First-principles data

[PBEsol] FeMoSi2 (P21), (100) surface, 9.3 Å film: magnetization M = 0.26 μB per atom
[WC] B2 FeCo (Pm-3m): magnetization M = 2.29 μB per atom [experimental value: saturation moment per atom 2.5 μB (ordered CsCl type, 298 K, atomically ordered, approximate value)]
[LDA] Al2AgCo(110) surface (P4/mmm), 8.1 Å thick: magnetization M = 0.00 μB per atom
[r2SCAN] SnVS3Se (P2_1/m), atomically thin sheet, 2-layer slab: magnetization M = 0.16 μB per atom
[rev-vdW-DF2] CdFeCl4 (C2/m), sheet, 1 layer: magnetization M = 0.67 μB per atom
[RPBE] ReK2ICl5 (I4mm): magnetization M = 0.33 μB per atom
[WC] Ni2Fe5(100) surface (C2/m), 12.2 Å thick: magnetization M = 1.92 μB per atom
[PBEsol] FeB(001) surface (Cmcm), 7.4 Å thick: magnetization M = 0.68 μB per atom
[WC] FeNi (Pm-3m): magnetization M = 1.71 μB per atom [experimental value: Fe0.5Ni0.5 (alloy, Fm-3m): saturation moment per atom 1.69 μB (experimental value quoted from Swartzendruber et al.)]
[PBEsol] AlMnGe, (001)-cut slab, roughly 12 Å in thickness, outermost Al sites occupied by Ga: magnetization M = 0.73 μB per atom
[PBEsol] Ni2CeAs2(100) surface (I4/mmm), 4.0 Å thick (remark: doubtful): magnetization M = 0.16 μB per atom
[rSCAN] CrTiHf4N6 (Cmmm): magnetization M = 0.28 μB per atom
[PBEsol] PdCo(10-10) surface (R-3m), 5.3 Å thick: magnetization M = 1.11 μB per atom
[PBE] SnVSe4 (P2/m), atomically thin sheet, number of layers: 1 (remark: doubtful): magnetization M = 0.16 μB per atom
[r2SCAN] Ba2SbVO6 (Pm): magnetization M = 0.07 μB per atom
[vdW-DF-cx] Ni2Pd (P-3m1): magnetization M = 0.54 μB per atom
[LDA] Co2Pd (P-3m1), (11-20) surface, 3.8 Å film: magnetization M = 1.35 μB per atom
[PBE] MnCdSeTe(11-20) surface (R3m), 6.5 Å thick (remark: not the ground state): magnetization M = 1.25 μB per atom
[PBE] Ni5Al (C2/m): magnetization M = 0.14 μB per atom
[AM05+U] CrBiO3 (R32): magnetization M = 0.60 μB per atom [experimental value: CrBiO3 (C2/c): saturation moment per atom 0.01 μB (in a saturating field, approximate weak net moment of antiferromagnet, below 120 K)]
[PBEsol] DyNiSb (F-43m): magnetization M = 1.65 μB per atom
[revPBE] WN, (11-20)-cut slab, roughly 7 Å in thickness, outermost W sites occupied by Cr: magnetization M = 0.49 μB per atom
[PBEsol] NiPdMn2 (P4/mmm): magnetization M = 2.16 μB per atom
[SCAN] CuNiIr (P3m1): magnetization M = 0.29 μB per atom